{"formula": "ordered MgTe₀.₇₅Se₀.₂₅", "sg": "#160", "xc": "r2SCAN+rVV10", "band gap pressure coefficient [meV/GPa]": 69.5, "theoretical band gap volume deformation potential [eV]": -2.84, "theoretical direct-gap volume deformation potential aV [eV]": -2.84, "B [GPa]": 40.8}
{"formula": "Y3ScZn4", "sg": "R-3m", "xc": "r2SCAN", "CIELAB lightness L*": 75, "CIELAB red-green coordinate a*": 2, "CIELAB b* (+ yellow, − blue)": 2, "CIE 1976 a,b chroma": 2}
{"formula": "C₁₀H₁₇NO₃", "sg": "#4", "xc": "r2SCAN with spin–orbit coupling", "VB spin splitting [meV]": 0.00, "conduction band spin-splitting energy [meV]": 0.00}
{"formula": "Mg5Au6", "sg": "Immm", "xc": "r2SCAN", "shear modulus [GPa]": 25.8, "elastic modulus [GPa]": 70.5, "Poisson's ratio": 0.37, "density [g/cm3]": 10.9, "B [GPa]": 88.4, "universal anisotropy factor AU": 0.64}
{"formula": "Zr₂Ir₂Au", "sg": "#127", "xc": "r2SCAN", "cell volume per atom [Å³ per atom]": 18.3}
{"formula": "La₄CoZn₃", "sg": "#123", "xc": "r2SCAN", "formation energy per atom [eV atom⁻¹]": -0.23}
{"formula": "C₁₄H₂₀MnN₂O₁₀", "sg": "#2", "xc": "r2SCAN+rVV10", "dNN(H–O) [Å]": 0.99, "dNN(H–C) [Å]": 1.08, "dNN(C–O) [Å]": 1.25, "dNN(N–C) [Å]": 1.35, "dNN(Mn–O) [Å]": 2.14}
{"formula": "K4Pd(PO4)2", "sg": "C2/m", "xc": "r2SCAN shifted to the HSE06 gap", "direct absorption edge (α = 1 μm⁻¹) [eV]": 5.11, "theoretical E_onset − Eg [eV]": 1.07, "direct absorption edge (α = 10 μm⁻¹) [eV]": 5.59, "linear absorption coefficient (direct transitions, 589 nm) [per μm]": 0.00, "photovoltaic efficiency limit of a 0.5 μm film from direct optical transitions [%]": 0.0}
{"formula": "ordered Ba₀.₅Sr₂.₅Zn₂", "sg": "#123", "xc": "r2SCAN", "N_5d(EF) of Ba in states/(eV·Ba atom)": 1.43, "N_4d(EF) of Sr in states/(eV·Sr atom)": 0.74, "N_3d(EF) of Zn in states/(eV·Zn atom)": 0.004}
{"formula": "C₄H₃Cl₄O₄Rb", "sg": "#2", "xc": "r2SCAN+rVV10", "hole mass along an axis tilted 2° from [01−1] [mₑ]": 7.3, "hole mass along an axis tilted 17° from [110] [mₑ]": 14, "hole mass along an axis tilted 27° from [1−1−1] [mₑ]": 25}
{"formula": "Au₂SiS₃", "sg": "#36", "xc": "r2SCAN+rVV10", "Vzz at the Si nucleus [×10²¹ V/m²]": 1.53, "EFG asymmetry (Si)": 0.69}
{"formula": "RbSbS₂", "sg": "#2", "xc": "r2SCAN with spin–orbit coupling", "VB spin splitting [meV]": 0.00, "α (VB spin splitting) [eV Å]": 0.00, "conduction band spin-splitting energy [meV]": 0.00, "spin-splitting coefficient αCB [eV Å]": 0.00}
{"formula": "Ti2MnGa", "sg": "P4/mmm", "xc": "r2SCAN", "average volume of titanium atoms by Bader partitioning [Å^3]": 10.6, "average volume of manganese atoms by Bader partitioning [Å^3]": 16.7, "average volume of gallium atoms by Bader partitioning [Å^3]": 19.1}
{"formula": "Cs₃SnSb₃", "sg": "#8", "xc": "r2SCAN+rVV10", "Cs 5p PDOS per atom integrated over occupied states": 6.0, "mean energy of the filled cesium 5p states measured from the Fermi level [eV]": -10.23, "Sn 5s PDOS per atom integrated over occupied states": 1.6, "mean energy of the filled tin 5s states measured from the Fermi level [eV]": -7.03, "Sn 5p PDOS per atom integrated over occupied states": 2.6, "mean energy of the filled tin 5p states measured from the Fermi level [eV]": -2.72}
{"formula": "Ti₅Ru", "sg": "#194", "xc": "r2SCAN", "real part of the relative permittivity at 633 nm": -2.1, "absorptive part ε2 of the complex permittivity for 633 nm light": 20}
{"formula": "C4H3BF2LiNO4", "sg": "Pnma", "xc": "r2SCAN+rVV10", "cell volume per atom [Å³ per atom]": 10.9, "expt.": "volume = 11.53 Å³/atom (110 K, diffraction)"}
{"formula": "ZrTi₄Rh", "sg": "#12", "xc": "r2SCAN", "formation energy per atom [eV atom⁻¹]": -0.28}
{"formula": "C13H18Cl2FeN4O", "sg": "P1", "xc": "r2SCAN+rVV10 shifted to the HSE06 gap", "refractive index at 589 nm for light polarized at 53° to b": 1.60, "principal refractive index at 589 nm (axis inclined 26° to c)": 1.66, "refractive index at 589 nm for light polarized at 43° to a": 1.76}
{"formula": "LaSnSb₂", "sg": "#129", "xc": "r2SCAN+rVV10", "La 5d PDOS per atom integrated over occupied states": 2.2, "La 4f PDOS per atom integrated over occupied states": 0.2, "mean energy of the filled lanthanum 4f states measured from the Fermi level [eV]": -1.27, "Sn 5s PDOS per atom integrated over occupied states": 1.7, "mean energy of the filled tin 5s states measured from the Fermi level [eV]": -6.53, "Sn 5p PDOS per atom integrated over occupied states": 2.3}
{"formula": "ScNiAl₂", "sg": "#63", "xc": "r2SCAN", "real part of the relative permittivity at 633 nm": -2.3, "absorptive part ε2 of the complex permittivity for 633 nm light": 19}
{"formula": "LaPdZn", "sg": "#194", "xc": "r2SCAN", "formation energy per atom [eV atom⁻¹]": -0.71}
{"formula": "Tl₃AlCr₂Se₆", "sg": "#12", "xc": "r2SCAN", "bare plasma frequency ωpl [eV]": 0.59, "rms Fermi velocity ⟨v_F²⟩^(1/2) [×10⁵ m/s]": 2.67, "figure of merit ρ0λ [×10⁻¹⁶ Ω m²]": 419, "lowest plasma frequency ωp [eV]": 0.37, "maximum plasma frequency [eV]": 0.79, "ρ0λ along the best axis [×10⁻¹⁶ Ω m²]": 258}
{"formula": "Ag₂TiV₂Te₆", "sg": "#12", "xc": "r2SCAN+rVV10", "average Bader charge of Ag [e]": 0.29, "average Bader charge of Ti [e]": 1.50, "average Bader charge of V [e]": 1.13, "average Bader charge of Te [e]": -0.72}
{"formula": "strontium cobalt vanadate", "sg": "#110", "xc": "r2SCAN+U", "me* [mₑ]": 8.60}